compound & symmetry & system & functional & remark & result & observed \\
\hline
AlGa$_3$S$_6$ & Cm & (010) facet, thickness t = 3.7 Å & PBE+D3 & doubtful: it includes the strain energy of another functional's geometry & surface energy γ 0.48 J/m^2 & - \\
Al$_3$AsGa$_3$P$_5$ & Cm & - & PBEsol & - & theoretical E$_g$ 1.32 eV & - \\
ilmenite-type zinc metagermanate & R-3 & (11-20) facet, thickness t = 10.0 Å & r2SCAN & - & electron affinity χ 5.18 eV & - \\
Nb$_3$Ta & Fm-3m & (110) facet, thickness t = 7.0 Å & PBEsol & - & D(E) averaged from about 0.2 eV below to about 0.2 eV above E$_F$ 1.394 states/eV per atom & - \\
MoS$_4$Ta & Pm & - & PBE+D3(BJ) & - & unit cell dimension a 5.612 angstrom; lattice parameter b 3.234 angstrom; cell parameter along the c axis 6.170 angstrom; crystallographic density D$_x$ 6.311 g/cm³; nearest-neighbor distance averaged over all atoms 2.420 angstrom; ∠(a, c) of the conventional cell 107.8 ° & - \\
AlNiY & P-62m & - & PBE & - & D(E) averaged from about 0.4 eV below to about 0.4 eV above E$_F$ 0.745 states/eV per atom & - \\
face-centered cubic iridium & - & (110) facet, thickness t = 8.1 Å & optB88-vdW & doubtful: it includes the strain energy of another functional's geometry & surface energy γ 3.15 J/m^2 & - \\
Ge$_3$N$_8$Si$_3$ & Pm & neutral V$_{Ge}$ defect (site 1 of 3), 28-site supercell & PBEsol & - & average nearest-neighbor outward relaxation at the defect site 0.026 angstrom; maximum host-atom displacement Δr$_{max}$ 0.155 angstrom & - \\
GeIrNiSi & Pmm2 & - & MACE-MPA-0 (machine-learned potential) & - & Voigt–Reuss–Hill shear modulus 37.72 GPa; Young's modulus (Voigt–Reuss–Hill average) 104.3 GPa; Poisson's ratio ν$_H$ in the Hill approximation 0.382; longitudinal sound velocity v$_l$ (polycrystalline) 4.281 km s⁻¹; isotropic aggregate V$_S$ 1.870 km s⁻¹; Θ$_D$ (elastic) 263.8 K & - \\
Al$_3$Cu & C2/m & Ga$_{Al}$ defect (next to 8 Al and 4 Cu), 1 out of 27 & PBEsol & - & unit cell dimension a 8.983 angstrom; lattice parameter b 2.801 angstrom; cell parameter along the c axis 4.776 angstrom; avg. dopant–NN distance (12 neighbors) 2.788 angstrom; ΔV$_{atom}$/V$_{atom}$ 0.052 % & - \\
6R-PbI2 & R-3m & - & LDA & - & orientationally averaged effective hole mass (harmonic average) 0.761 m_0 & - \\
lautite (AsCuS) & - & (100) facet, thickness t = 17.1 Å & PBE & - & IP 4.35 eV & - \\
CoLuMnSi$_2$ & I-4m2 & - & PBE & - & net magnetization 0.38 μB/atom & - \\
AlGa$_2$P$_3$ & - & film, in (010) orientation,, approximately 12 Å thick, {110} in cubic notation, with nitrogen replacing the outermost phosphorus & PBE & - & IP 4.95 eV & - \\
lithium zinc antimonide & Pmmn & Sr$_{Li}$ defect, +0.5% biaxial strain in the (100) plane, 1/8 doping & PBE & - & unit cell dimension a 4.506 angstrom; lattice parameter b 4.329 angstrom; cell parameter along the c axis 6.815 angstrom; avg. dopant–NN distance (9 neighbors) 3.221 angstrom; ΔV$_{atom}$/V$_{atom}$ 4.835 % & - \\
Ga$_2$SeTe & P3m1 & Zn$_{Ga}$ defect (site 4 of 4), 1 out of 16 & PBE+D3(BJ) & doubtful & total spin magnetic moment of the cell 0.171 Bohr magnetons; largest atomic spin magnetic moment 0.023 Bohr magnetons & - \\
Na2SnO3 & C2/c & - & r2SCAN+D3(BJ) & doubtful: it includes the strain energy of another functional's geometry & formation enthalpy -1.99 eV per atom & Na2SnO3 (phase not stated): formation enthalpy = -276 kcal/mol (298 K) \\
Br$_2$Cs$_3$H & P-6m2 & - & PBE & - & mean atomic volume 45.3 Å³ per atom & - \\
MoSSe$_3$Ta & P3m1 & +1% biaxial strain in the (0001) plane & PBE+D3(BJ) & - & unit cell dimension a 3.356 angstrom; cell parameter along the c axis 12.45 angstrom & - \\
GeS$_4$Sn & P2/m & - & PBE+D3(BJ) & - & mean atomic volume 20.9 Å³ per atom & - \\
trirutile magnesium tantalate & - & - & PBE0@PBE & - & theoretical E$_g$ 5.49 eV & band gap = 4.28 eV (absorption edge in optical transmission) \\
LaYAl2O6 & Imm2 & - & r2SCAN & - & theoretical largest eigenvalue gap in the neighborhood of the Fermi level 4.723 eV; theoretical gap between the highest occupied and lowest unoccupied levels 4.723 eV & - \\
B20 AlPt & P2$_1$3 & neutral Al$_{Pt}$ defect, 32-site supercell & SCAN & - & D(E) averaged from about 0.4 eV below to about 0.4 eV above E$_F$ 0.171 states/eV per atom & - \\
Co$_2$Cu$_2$Ni & Immm & (001) facet, thickness t = 12.4 Å & r2SCAN & - & work function Φ 4.17 eV & - \\
diplatinum silicide & P-62m & (10-10) facet, thickness t = 22.5 Å & r2SCAN & - & D(E) averaged from about 0.2 eV below to about 0.2 eV above E$_F$ 0.228 states/eV per atom & - \\
N$_2$TiZr & P4/mmm & - & r2SCAN & doubtful: it includes the strain energy of another functional's geometry & formation enthalpy -1.87 eV per atom & - \\
Sn2Pb2SiGe5 & C2 & - & PBEsol & - & mean atomic volume 28.0 Å³ per atom & - \\
HfN$_2$Ti$_2$Zr & Cmmm & (100) facet, thickness t = 10.4 Å & PET-OMat-S (machine-learned potential) & - & surface energy γ 1.88 J/m^2 & - \\
tin disulfide & I-42d & - & PW91 & - & theoretical E$_g$ 1.93 eV & SnS2 (P-3m1): band gap = 2.34 eV (indirect absorption edge at 5-300 K) \\
α-SnS & Pnma & (110) surface, 5.7 Å film & HSEsol & - & electron affinity χ 4.34 eV & SnS (Pnma): electron affinity = 3.65 eV (single crystal, 300 K, XPS and IPES) \\
α-Ti & P63/mmc & (0001) surface, 4.6 Å film & WC & doubtful: it includes the strain energy of another functional's geometry & surface energy γ 2.03 J/m^2 & Ti (P63/mmc): mean surface energy = 1.7 J/m² \\
Al2AsSb & R3m & (11-20) surface, 6.2 Å film & LDA & - & surface energy γ 0.79 J/m^2 & - \\